[HSE06@PBE] PbSnO2 in R3m: calculated band gap E_g = 1.73 eV
[GLLB-SC] Li2PbHfSe4 in Pmm2, at p = 2 GPa: calculated band gap E_g = 0.80 eV
[GGA-PBE] β-Ga2O3 in C2/m: calculated band gap E_g = 2.19 eV; vs lab value: band gap = 4.8 eV (β, 298 K)
[GGA-PBEsol] Sn2PtS2Se4, freestanding sheet: calculated band gap E_g = 0.98 eV
[revPBE] Mg3ZnO4 in Pm-3m: calculated band gap E_g = 2.44 eV
[vdW-DF-cx] SnSiO4 in C2, -1.5% biaxial strain in the (100) plane: calculated band gap E_g = 2.51 eV
[HSE] GeSb2Se4, sheet: calculated band gap E_g = 0.30 eV
[MS2] hcp platinum in P63/mmc: calculated band gap E_g = 0.00 eV; vs lab value: Pt (Fm-3m): band gap = 0 eV (a metal, no gap)
[r²SCAN] β-silicon nitride, at p = 5 GPa: calculated band gap E_g = 5.06 eV; vs lab value: Si3N4 (amorphous) at ambient pressure: band gap = 5.0 eV (298 K)
[RPBE] indium bismuthide (InBi) in Fm-3m: calculated band gap E_g = 0.00 eV
[HSE06@PBE] GaAlAsSb in R3m, +1.6% biaxial strain in the (0001) plane, other dimensions held: calculated band gap E_g = 0.70 eV
[B3LYP] HfZrTi2O8 in C222, -0.75% (001) biaxial strain: calculated band gap E_g = 4.01 eV
[LDA] matlockite-type bismuth oxybromide, +0.8% (001) biaxial strain: calculated band gap E_g = 1.97 eV; vs lab value: unstrained BiOBr (P4/nmm): band gap = 2.8 eV
[HSE] WMoSe4, freestanding sheet: calculated band gap E_g = 2.09 eV
[r²SCAN] TaMoN in I-4m2: calculated band gap E_g = 0.00 eV
[r²SCAN] indium monosulfide (InS) in Pm-3m: calculated band gap E_g = 0.00 eV; vs lab value: InS (Pnnm): band gap = 1.9 eV (single crystal, 300 K, optical measurements)